Q: What does HSEsol give for CsRbSn2I6 (cesium rubidium tin iodide) (Imm2)?
A: The theoretical minimum direct energy gap is 1.09 eV, the D_calc is 4.44 g cm⁻³ and the E_hull (compound itself excluded from the hull) is 14 meV atom⁻¹.
Experimentally, Cs0.5Rb0.5SnI3 (alloy, Pnma) has a band gap of 1.5 eV (film, photoluminescence peak).

Q: What does r²SCAN+rVV10 give for NiFeS (nickel iron sulfide) (Cmcm)?
A: The volume is 15.0 Å³ per atom.

Q: What does DFT-PBE give for YAl2 (Fd-3m)?
A: The modulus of rigidity is 61 GPa and the Young's modulus is 146 GPa.

Task: estimate the DFT-HSE06 result for calcium monophosphide (CaP) (P-62m).
Answer: theoretical minimum direct energy gap 1.74 eV

Q: What does DFT-HSE06 give for dicesium selenide (Cs2Se) (P6_3/mmc)?
A: The theoretical energy gap is 2.93 eV.

Q: What does r²SCAN+D4 give for SeOCl2 (P2_1)?
A: The E_f is -0.58 eV atom⁻¹.

Q: What does r²SCAN+rVV10 give for Rb2AgVS4 (rubidium silver vanadium sulfide) (Fddd)?
A: The bulk modulus K is 22 GPa.

Task: estimate the r²SCAN+rVV10 result for Sc2HfC2Cl2 (R-3m).
Answer: D_calc 5.32 g cm⁻³, cohesive energy 6.38 eV atom⁻¹ and total DOS at the Fermi energy 0.101 per eV per atom